wurtzite AlP (P63mc) was studied in DFT-PBE, where its calculated direct gap E$_g$,dir equals 2.333 eV. As measured, AlP (zincblende, F-43m) has a smallest direct gap of 3.63 eV (4 K, optical).
tetragonal GeSc$_2$Te$_4$ (I$\bar{4}$m2, tetragonal) was studied in PBE0, where its calculated direct gap E$_g$,dir equals 1.392 eV.
trigonal Ga$_2$AlSbAs$_2$ (P3m1, trigonal) was studied in DFT (r2SCAN) (remark: doubtful: the gap is so narrow that the bands may be crossed or inverted), where its calculated direct gap E$_g$,dir equals 0.114 eV.
trigonal MgZnO$_2$ (P3m1, trigonal) was studied in HSE06@PBE, where its calculated direct gap E$_g$,dir equals 3.463 eV. Experiment gives MgZnO2 (alloy, P63mc) a band gap of 4.5 eV (film).
Within DFT-PBEsol, tetragonal CdZnTe$_2$ (P$\bar{4}$m2, tetragonal) (-1.6% axial strain in the [001] direction) is found to have a calculated direct gap E$_g$,dir of 0.893 eV.
Within DFT-PBEsol, tetragonal KVO$_2$S (P4mm, tetragonal) (at the lattice parameters of KNbO$_2$S) is found to have a calculated direct gap E$_g$,dir of 0.920 eV.
Within DFT (LDA), Al5P2As3 (R3m) is found to have a calculated direct gap E$_g$,dir of 2.182 eV.
Within GW (G0W0 from PBE), FeSi-type RuSi (P213) (remark: doubtful: the step to a band edge, which was taken from another method's bands, may not hold here) is found to have a calculated direct gap E$_g$,dir of 0.423 eV. Experimentally, RuSi (P213) has a band gap of 0.31 eV (activated resistivity).
Within HSEsol, orthorhombic Zr$_3$TiO$_8$ (Amm2, orthorhombic) (at 8 GPa) is found to have a calculated direct gap E$_g$,dir of 4.464 eV.
Within PBE+U, rhombohedral Mg$_2$SnSiO$_6$ (R3, rhombohedral) (at the lattice parameters of Mg$_2$GeSiO$_6$) is found to have a calculated direct gap E$_g$,dir of 3.965 eV.
LaCuOSe (P4/nmm) (-1% uniaxial strain along [100]) was studied in hybrid DFT (HSE06), where its calculated direct gap E$_g$,dir equals 2.672 eV. As measured, unstrained LaCuOSe (P4/nmm) has a band gap of 2.8 eV (powder, diffuse reflectance absorption edge).
trigonal MgCd$_2$ZnTe$_4$ (P3m1, trigonal) was studied in HSE06@PBE, where its calculated direct gap E$_g$,dir equals 1.798 eV.
Within PBE0@PBE, orthorhombic GeSi$_2$N$_4$ (Imma, orthorhombic) is found to have a calculated direct gap E$_g$,dir of 3.880 eV.
Within rSCAN, HfTi3O8 (C2/m) is found to have a calculated direct gap E$_g$,dir of 2.272 eV.
Within HSE06@PBE, rhombohedral Ba$_3$AsPO$_8$ (R3m, rhombohedral) is found to have a calculated direct gap E$_g$,dir of 6.615 eV.
Within HSE06@PBE, orthorhombic Mg$_3$HgO$_4$ (Cmmm, orthorhombic) is found to have a calculated direct gap E$_g$,dir of 2.470 eV.